Computed values

Task: estimate the PBE0 result for Na on the Cu site (NaCu) in hexagonal beta-CuCNS (1 out of 8).
Answer: theoretical widest gap near the Fermi level 4.221 eV and theoretical gap between filled and empty levels 4.221 eV
In experiments on undoped CuCNS (P63mc), the band gap is 3.6 eV.

Task: estimate the r²SCAN result for PdTl₂Br₆ [Fm3̄m].
Answer: energy of formation -0.79 eV/atom

Q: What does HSE06 give for a (1 0 0)-oriented Li₂BaSiTe₄ surface [I4̄2m] (11.2 Å thick film)?
A: The theoretical band gap is 1.99 eV.

Q: What does r²SCAN give for the (010) surface of PbN3Br [Pnma] (6.3 Å film)?
A: The theoretical smallest direct gap is 2.555 eV.